First-principles data

PBEsol+D3 run on InGaS3 [R3c], (11-20) surface, 9.5 Å film (remark: doubtful: it includes the strain energy of another functional's geometry) finished: surface formation energy = 0.79 J m-2
r2SCAN run on Ca2Mn3O8 [C2/m] finished: largest local magnetic moment (spin contribution) = 2.858 Bohr magnetons [expt.: ordered moment = 2 μB (for Mn, 4 K, neutron powder diffraction)]
PBEsol run on HfSiO4 [F-43m, #216], Al incorporated on the Hf sublattice (Al_Hf), 1 in every 4 substituted (remark: doubtful) finished: substitutional energy = 4.04 eV
HSE06@PBE run on beta-PtI2, (001) slab, 13.6 Å slab finished: calculated Eg = 1.21 eV
PBE run on strontium nitride (Sr2N) [R-3m, #166], (11-20) slab, 9.5 Å slab (remark: doubtful: it includes the strain energy of another functional's geometry) finished: surface formation energy = 0.59 J m-2
r2SCAN run on C [R-3m, #166], 2D sheet, 2L (remark: doubtful) finished: vacuum work function = 4.32 eV [expt.: C (graphene monolayer, P63/mmc): work function = 4.4 eV (monolayer, UPS)]
PBE run on calcium magnesium hafnium germanide (CaMgHfGe2) [Cmmm, #65] finished: N(E) within ~0.4 eV of EF = 0.342 states/eV per atom
PBE run on zirconium tantalum carbide (ZrTa2C3) [Pmmn, #59], neutral C self-interstitial (C_i), 24-atom simulation cell finished: N(E) within ~0.4 eV of EF = 0.259 states/eV per atom
r2SCAN run on 9R-ZnS, (11-20) slab, 7.7 Å slab (remark: doubtful: it includes the strain energy of another functional's geometry) finished: surface formation energy = 0.50 J m-2
PBEsol run on tantalum vanadium carbide (TaVC2) [R-3m, #166], (10-10) slab, 4.4 Å slab finished: mean NN distance = 2.015 Å, film thickness (nucleus to nucleus) = 4.051 Å, shortest interatomic distance = 1.929 Å
r2SCAN+rVV10 run on scheelite-type PbWO4 [I4_1/a, #88], Cl incorporated on the O sublattice (Cl_O), 1 in every 16 substituted (remark: doubtful: it includes the strain energy of another functional's geometry) finished: substitutional energy = 2.98 eV
LDA run on beta1-NiZn [P4/mmm] finished: N(E) within ~0.4 eV of EF = 0.353 states/eV per atom
PET-OMat-S (machine-learned potential) run on Hg2InGa3Se8 [C2] finished: shear sound speed (polycrystalline) = 1.726 km s⁻¹, θD from elastic constants = 187.5 K
LAK run on In3GaSe2S2 [P3m1, #156], ε_biaxial = -3%, strain plane (0001) finished: calculated maximum bandgap in the neighbourhood of the Fermi energy = 1.955 eV, calculated energy gap between occupied and unoccupied states = 1.955 eV
LDA run on Ti2Sn2S7Se [Cm, #8], 2D sheet, 2L finished: N(E) within ~0.2 eV of EF = 0.191 states/eV per atom
PET-OMAD-S (machine-learned potential) run on molybdenum rhenium sulfide (Mo3ReS8) [Pmm2, #25], Se incorporated on the S sublattice (Se_S) (site 1 of 4), 1 in every 16 substituted (remark: doubtful: it includes the strain energy of another functional's geometry) finished: substitutional energy = 0.47 eV
LDA run on HfZrS3Se [P3m1], As substituting for S (site 1 of 3), 1 in 12 (remark: doubtful) finished: total spin magnetic moment of the cell = 0.007 Bohr magnetons, largest local magnetic moment (spin contribution) = 0.002 Bohr magnetons
PBE+D3(BJ) run on Sn3SSe5 [P3m1, #156], neutral Se-site vacancy (V_Se) (site 5 of 5), 36-atom simulation cell finished: calculated energy gap between occupied and unoccupied states = 0.161 eV
PBEsol run on Ta3VO8 [Cmmm], neutral Ta vacancy (site 2 of 2), 24-atom cell finished: N(E) within ~0.4 eV of EF = 0.262 states/eV per atom, spin polarization around the Fermi energy = 79.29 %, total spin magnetic moment of the cell = 2.994 Bohr magnetons, largest local magnetic moment (spin contribution) = 0.931 Bohr magnetons
MACE-MPA-0 (machine-learned potential) run on Hf2CN [R-3m, #166], neutral C-site vacancy (V_C), 28-atom host supercell, chemical potentials taken from the elemental phases finished: formation enthalpy = 2.15 eV
PET-OMAD-S (machine-learned potential) run on Cd2SeTe [P3m1, #156], (11-20) slab, 9.1 Å slab finished: surface formation energy = 0.23 J m-2
PBEsol run on lithium tantalum niobium oxide (Li2TaNbO6) [R3, #146], Sn incorporated on the Nb sublattice (Sn_Nb), 1 in every 4 substituted finished: cell length a = 5.222 Å, c lattice constant = 14.17 Å, average bond length at the dopant site (6 nearest neighbors) = 2.080 Å, change in average atomic volume = 0.723 %
PBE run on SnGeO4 [P2/c, #13], (001) slab, 7.6 Å slab finished: ionization potential = 7.33 eV
RPBE run on In2BAs3 [Imm2, #44] finished: N(E) within ~0.2 eV of EF = 0.024 states/eV per atom